Computed values

[r2SCAN+rVV10, against HSE06's band edges] monoclinic Mg3Se2S (space group No. 9), Ti_Mg: donor energy level below the bottom of the conduction band = 1.55 eV, ionisation energy of the defect's deepest level with respect to the closer band edge = 1.55 eV
[r²SCAN] monoclinic Dy2PdGe (space group No. 11): modulus of rigidity (G) = 43 GPa, Young's modulus = 112 GPa
[r2SCAN+rVV10] Mo7TcS16 (space group Amm2): ρ = 4.91 g/cm³, signed distance to the hull of all other phases (positive above) = 34 meV per atom, E_coh = 5.00 eV/atom
[r2SCAN, harmonic] trigonal Ba7ScTa16O48 (space group No. 162): softest optical mode frequency at the Γ point (r2SCAN, negative for an unstable mode) = -27 cm-1, ω_max(Γ) (r2SCAN, no LO-TO splitting) = 772 cm-1, lowest wavenumber of the cell-doubling phonons calculated with r2SCAN (negative if imaginary) = -32 cm-1, r2SCAN imaginary soft-mode frequency (most negative value, 0 if none) = -32 cm-1, r²SCAN maximum phonon frequency ω_max = 772 cm-1
[r²SCAN] monoclinic CuSi23O48 (space group No. 5): modulus of rigidity (G) = 39 GPa, Young's modulus = 87 GPa
[r2SCAN+rVV10] FeGa3 (space group P42/mnm): modulus of rigidity (G) = 77 GPa, Young's modulus = 191 GPa
[r²SCAN] monoclinic NaCaRuGe2 (space group No. 12): ΔHf = -0.40 eV/atom
[r2SCAN+rVV10] cubic Mg2Ge: ρ = 3.14 g/cm³, signed distance to the hull of all other phases (positive above) = -94 meV per atom, E_coh = 2.91 eV/atom [expt.: density 3.08 g/cm³ (antifluorite)]
[r²SCAN] hexagonal W2Ni3Si (space group No. 194): cell volume per atom = 12.0 A^3/atom
[r²SCAN] monoclinic LaP5 (001) surface (space group No. 11): IP = 3.61 eV
[r²SCAN] Ga4GeS4 (space group Pa-3): energy separation to the next conduction band at the CBM = 0.31 eV, minimum splitting between the top two valence bands near the VBM = 0.00 eV, effective hole mass mh* along the direction of smallest mass = 1.03 m_e, hole effective mass in the heaviest direction = 1.03 m_e, absolute VBM offset between spin channels = 0.00 eV, vertical energy spacing from the valence band edge to the next band below = 0.00 eV
[r2SCAN+rVV10] monoclinic NaSb(PO4)2 (space group No. 12): ΔHf = -2.17 eV/atom
[r²SCAN] tetragonal MnGa2S4 (space group No. 82): cell volume per atom = 21.9 A^3/atom [expt.: MnGa2S4 (C2/c): volume 20.77 Å³/atom (diffraction)]
[GGA-PBEsol] Ba3Ga3N5 (space group C2/c): net magnetization = 0.00 μB/atom
[the study of a defect (r2SCAN+rVV10, against HSE06's band edges)] epsilon-InSe (space group P-6m2), In on Se's site: defect formation energy E_f (EF at midgap, most favorable chemical potentials) = 1.85 eV
[r²SCAN] gamma-Ca2SiO4 (space group No. 62): net magnetization = 0.00 μB/atom
[r2SCAN+rVV10] Cs2Cd3Te4 (space group Ibam): ΔHf = -0.87 eV/atom
[r²SCAN] tetragonal FeGa2Se4 (space group No. 111): net magnetization = 0.00 μB/atom
[r2SCANh] MgGeP2 (space group I-42d): calculated band gap = 2.18 eV [expt.: MgGeP2 (sphalerite, F-43m): band gap 2.0 eV]
[r2SCAN+rVV10] cubic ordered Hg0.125Cd0.875Te (space group No. 216): ρ = 6.01 g/cm³, signed distance to the hull of all other phases (positive above) = 1 meV per atom, E_coh = 2.33 eV/atom
[r2SCAN for the defects, against the other code's G0W0 band edges] scheelite SrWO4 (space group I41/a): p-type pinning level above the G0W0 valence band edge = 1.82 eV, n-type Fermi-level limit below the G₀W₀ conduction band edge = 1.00 eV
[r2SCAN+rVV10] orthorhombic AgZnGaTe3 (space group No. 20): modulus of rigidity (G) = 20 GPa, Young's modulus = 53 GPa
[r²SCAN] Li2Mo3S4 (space group P1): net magnetization = 0.00 μB/atom
[r²SCAN] orthorhombic Rb2CdO2 (space group No. 60): ion-clamped dielectric constant (r²SCAN) = 3.43